With EAM (force field), we obtain for TaCo6Ag5 (space group Cmmm) (remark: doubtful: it relaxed to a cell whose proportions differ from the given one's by over 8%; without LO-TO splitting) a highest Γ-point phonon frequency of 242 cm⁻¹. Calculations on SnGeSc4Se8 (space group R3m) with MACE-MPA-0 (machine-learned potential) yield a wavenumber of the lowest-lying optical phonon at the Brillouin zone centre (negative if imaginary) of 38.48 cm⁻¹. With revTPSS, we obtain for CuSO4 (space group I-4) (remark: doubtful: the cells may be in different spin or electronic states, so their differences needn't come from the stated change) a magnetic moment of 0.16 Bohr magnetons per atom. Calculations on KLiSe (space group P4/nmm) with HSE yield a calculated Eg^dir of 3.592 eV. When unstrained BaCu2O2 (I41/amd) is measured, the volume is 16.48 Å³/atom (diffraction). Calculations on BaCu2O2 (space group I41/amd) (biaxially strained by +1.5% in the (110) plane) with LDA yield a mean atomic volume of 15.6 A^3/atom. With HSE, we obtain for Ag2HgSnS2Se2 (space group Fmm2) a calculated band gap of 0.63 eV. Calculations on IrPt5Cu4 (space group P4/mmm) with GGA-PBEsol yield an incompressibility of 243 GPa. Calculations on VSb3S8 (space group R-3m) with r2SCAN+D3(BJ) yield a ΔEf of -0.50 eV/atom. Calculations on AgInSn (space group C2/m) (uniaxial [001] strain of -2%) with GGA-PBEsol yield a mean atomic volume of 24.0 A^3/atom. With r2SCAN+D3(BJ), we obtain for Hf3SSeTe4 (space group P3m1) a mean atomic volume of 28.3 A^3/atom. Calculations on Sc3HfCd4 (space group P4/mmm) with HSE yield a C33 of 99.49 GPa, a C44 of 70.70 GPa and a VRH Poisson's ratio of 0.293. With r2SCAN+SOC, we obtain for CdHgS2 (space group Pna21) (biaxially strained by -1.5% in the (001) plane) an average electron effective mass of 0.09 m_e.